When orthorhombic SiP2 in Pbam is calculated with HSE06@PBE, the calculated smallest direct gap is 1.846 eV. In the lab, SiP2 (Pbam) shows an optical gap of 1.89 eV (300 K, optical absorption).